Task: estimate the AIREBO (force field) result for a sheet of carbon (C) (+1% uniaxial strain in its plane, at right angles to a shortest lattice vector, other dimensions held) (remark: without LO-TO splitting).
Answer: highest Γ-point phonon frequency 1765 cm-1

Task: estimate the DFT (LDA) result for ordered Sn₀.₁₂₅Si₀.₈₇₅ (I-42m).
Answer: average electron effective mass 0.26 m0

Q: What does DFT-r2SCAN give for ordered Hg₀.₅Zn₀.₅Se (P3m1) (remark: without LO-TO splitting)?
A: The highest Γ-point phonon frequency is 208 cm-1.

Q: What does HSE06@PBE give for SnCP₂H₅I₃ (Amm2)?
A: The calculated lowest direct bandgap is 1.933 eV.

Q: What does PBE+D3(BJ) give for ReSTe (R3m) (+1% biaxial strain in the (0001) plane)?
A: The V/N is 20 Å3/atom.
In the lab, unstrained ReSTe (F-43m) shows a volume of 21.11 Å³/atom (296 K, diffraction).

Task: estimate the GFN1-xTB (tight binding) result for Ga5AlN6 (Cm).
Answer: θD from the mean sound velocity 458.9 K

Q: What does DFT-PBE give for CaAl₂HfO₆ (P4/mmm)?
A: The θD from the mean sound velocity is 708.3 K.

Q: What does GFN1-xTB (tight binding) give for a sheet of ordered W₀.₅Mo₀.₅Se₂ (+4% biaxial strain in its plane)?
A: The strain-induced change in total energy is 32.11 meV/atom and the average in-plane stress (tensile positive) is 3.759 N/m.

Q: What does DFT-PBEsol give for RuNi₃Ge₂Si₂ (Pm)?
A: The V/N is 13 Å3/atom.

Task: estimate the PBE+D3(BJ) result for NbPtSe₄ (P2/m) (at 1 GPa).
Answer: N(E) within ~0.2 eV of EF 0.626 states/eV per atom

Task: estimate the SevenNet-l3i5 (machine-learned potential) result for CoAuCu2Zn4 (Pmmm).
Answer: formation energy from the elements -0.1 eV per atom

Q: What does PBE0 give for BaTi2O5 (C2) (-1.2% biaxial strain in the (100) plane)?
A: The calculated E_gap is 4.3 eV.
In the lab, unstrained BaTi2O5 (C2) shows a band gap of 3.4 eV (single crystal, optical absorption edge).

Task: estimate the DFT-r2SCAN result for silver arsenate (Ag₃AsO₄) (P-43n) (on the lattice of Ag3PO4).
Answer: nearest-neighbor distance averaged over all atoms 1.930 Å and mean distance between the arsenic site and the 4 closest atoms 1.702 Å

Task: estimate the MACE-MPA-0 (machine-learned potential) result for Fe₂Co₂Pt (R3m).
Answer: lowest zone-center optical phonon frequency (negative if imaginary) 61.95 cm-1

Q: What does DFT (LDA) give for FeNi₂Sn₃ (Cmmm)?
A: The N(E) within ~0.2 eV of EF is 0.613 states/eV per atom.

Q: What does HSE06@PBE give for ordered Ga₀.₂₅Al₀.₇₅N (Pm) (+1% biaxial strain in the (010) plane)?
A: The calculated E_gap is 4.7 eV.
In the lab, Ga0.25Al0.75N (alloy, wurtzite, P63mc) shows a band gap of 5.25 eV (film, 300 K, deep-UV photoluminescence).

Task: estimate the revTPSS result for titanium orthosilicate (TiSiO₄) (P2) (+3.6% biaxial strain in the (001) plane) (remark: doubtful).
Answer: average electron effective mass 7.27 m0

Q: What does PW91 give for VMo₇N₈ (P3m1)?
A: The N(E) within ~0.4 eV of EF is 0.442 states/eV per atom.

Q: What does DFT-PBEsol give for Hf4CoIr3Sb4 (P-43m) (-1.5% uniaxial strain along [111])?
A: The average electron effective mass is 1.80 m0.

Task: estimate the DFT-PBEsol result for AgCu (P3m1).
Answer: V/N 14 Å3/atom

Task: estimate the PET-MAD-S 1.6 (machine-learned potential) result for NaBrF (I4/mmm) (at 1.5 GPa).
Answer: V/N 18 Å3/atom

Q: What does DFT-PBE give for CoRuAl₂ (Fm-3m)?
A: The formation energy from the elements is -0.6 eV per atom.

Q: What does DFT-PBEsol give for MnFe₂Si (Fm-3m) (-2% uniaxial strain along [111])?
A: The calculated E_gap is 0.0 eV.

Task: estimate the DFT-PBE result for Bi₄AsO₄Br (C2/m).
Answer: formation energy from the elements -0.9 eV per atom